Calculated properties

DFT (LDA) run on PuMg2 in Fd-3m finished: bulk elastic modulus = 42 GPa
rVV10 run on Al₃GaGe₄Se₄ in C2/m finished: energy relative to the ordered Pm structure = -1.207 meV atom⁻¹, G_Hill = 20.26 GPa, aggregate Young's modulus Y (VRH) = 51.17 GPa, highest Γ-point phonon frequency of the simulation cell = 377.2 cm-1, Poisson's ratio νH in the Hill approximation = 0.263
AM05 run on calcium copper fluoride (Ca₂CuF₈) in C2/m, +1% biaxial strain in the (010) plane finished: calculated energy gap = 0.00 eV
PBE0 run on Cs2RbTl3I6 in C2/m, -2.4% biaxial strain in the (001) plane finished: calculated direct gap Eg,dir = 4.615 eV
PET-OMat-S (machine-learned potential) run on yttrium iridium phosphide (YIrP) in P6̄m2 finished: lowest zone-center optical phonon frequency (negative if imaginary) = 103.2 cm-1
PBEsol+SOC run on intermetallic YPtMn in Pmma (remark: not the ground state) finished: total magnetic moment per atom = 0.53 Bohr magnetons per atom
DFT-PBEsol run on yttrium ruthenium boride (YRu₃B₂) in P6/mmm finished: DOS within ~0.2 eV of EF = 0.631 states/eV per atom
HLE17 run on CaSeO₃ in P2₁/c, +1.5% biaxial strain in the (010) plane finished: calculated energy gap = 5.00 eV
DFT-PBEsol run on intermetallic Sc₅Co₄Pd in P4/mmm finished: formation enthalpy = -0.45 eV atom⁻¹
DFT-PBEsol run on indium aluminum antimonide (In₇AlSb₈) in Pmm2, -3% uniaxial strain along [001] (remark: doubtful) finished: strain energy Es = 11.39 meV atom⁻¹
DFT-HSE06 run on strontium gallium fluoride (SrGaF₅) in Immm finished: formation enthalpy = -3.35 eV atom⁻¹
SevenNet-0 (machine-learned potential) run on intermetallic Fe₂CoNi in P4/mmm finished: lowest zone-center optical phonon frequency (negative if imaginary) = 126.8 cm-1
GAM run on Ba2RuCdN in P4/mmm finished: DOS within ~0.2 eV of EF = 0.622 states/eV per atom, G_Hill = 24.16 GPa, aggregate Young's modulus Y (VRH) = 61.50 GPa, C11 = 77.66 GPa, C12 = 5.37 GPa, C13 = 23.82 GPa
DFT-HSE06 run on La4NiO8 in Cmmm finished: calculated direct gap Eg,dir = 2.121 eV
DFT-r2SCAN run on ZnCdMnNbO₆ in P1, no spin finished: a-axis lattice constant = 5.232 angstrom, unit-cell parameter b = 5.232 angstrom, c = 5.411 angstrom, ρ = 6.577 g/cm³, mean nearest-neighbour distance = 1.962 angstrom
DFT-r2SCAN run on PtTa₂Te₅Se in Cm finished: calculated energy gap = 0.00 eV
DFT-HSE06 run on InScB₂N₄ in I4̄2m finished: ρ = 5.103 g/cm³, mean nearest-neighbour distance = 1.767 angstrom, a-axis lattice constant = 4.078 angstrom, c = 9.292 angstrom, Sc-site bond length averaged over the 4 nearest neighbours = 2.045 angstrom
WC run on Sr₄PSbICl in P1̄, P-1 order (remark: doubtful: it includes the strain energy of another functional's geometry) finished: formation enthalpy = -1.64 eV atom⁻¹
TM run on intermetallic Mn₇Pb in Fm3̄m (remark: doubtful: it includes the strain energy of another functional's geometry) finished: formation enthalpy = 0.58 eV atom⁻¹
rVV10 run on C₁₆H₂₂S₈ in P1̄ (remark: doubtful) finished: hole effective mass (harmonic mean over directions) = 3.806 m_0
MACE-MPA-0 (machine-learned potential) run on cadmium magnesium oxide (Cd₃MgO) in Pm3̄m finished: formation enthalpy = -0.33 eV atom⁻¹
PBEsol+DMFT run on intermetallic PtPd₂Tl in P4/mmm, +1.6% biaxial strain in the (001) plane finished: maximum dynamically screened moment of a d shell in the paramagnetic state = 0.037 μ_B, max. instantaneous d moment = 0.714 μ_B, QP mass enhancement = 1.034
rVV10 run on C₄H₁₀N₄O₂ in P1̄, at 1 GPa finished: average volume per atom = 7.8 Å^3/atom; vs experiment: C4H10N4O2 (P-1) at ambient pressure: volume 8.77 Å³/atom (295 K, diffraction)
DFT-HSE06 run on Rb2PdH6 in Fm-3m, +1% biaxial strain in the (001) plane (remark: doubtful) finished: hole effective mass (harmonic mean over directions) = 2.736 m_0